Electronic dielectric constant, by material and method

X2-Y2SiO5 (C2/c): calculated: PBE0 3.14; DFT-PBEsol 3.57; DFT-r2SCAN 3.3; DFT-HSE06 3.15; DFT-PBE 3.48 | expt.: 3.16 (greatest principal value, infrared generalized ellipsometry); 3.11 (least principal value, infrared generalized ellipsometry)
orthorhombic GeS (Pnma): calculated: DFT (LDA) 17.5; DFT-PBE 11.2; HSE06, on the structure from r²SCAN+D4 9.89; r²SCAN+rVV10 with independent particles and G0W0's gap, on the r²SCAN+rVV10 structure 10.1; PBE0 8.82 | expt.: 14.8 (along c)
Rb2MnCl4 (I4/mmm): calculated: r²SCAN+U+rVV10 shifted to the HSE06 gap 2.76 | expt.: 3.2 (K2NiF4 type, along c, 300 K, far-infrared reflectivity); 2.6 (K2NiF4 type, in the basal plane, 300 K, far-infrared reflectivity)
rock-salt RbCl (Fm-3m): calculated: DFT (LDA) 2.52; DFT-PBE 2.28; DFT-PBEsol 2.394; r²SCANh 2.21; r²SCAN+rVV10 with independent particles and HSE06's gap, on the r²SCAN+rVV10 structure 2.38 | expt.: 2.19 (NaCl structure, square of refractive index); 2.18 (rock-salt, 300 K); 2.2 (NaCl type, infrared reflectivity oscillator fit)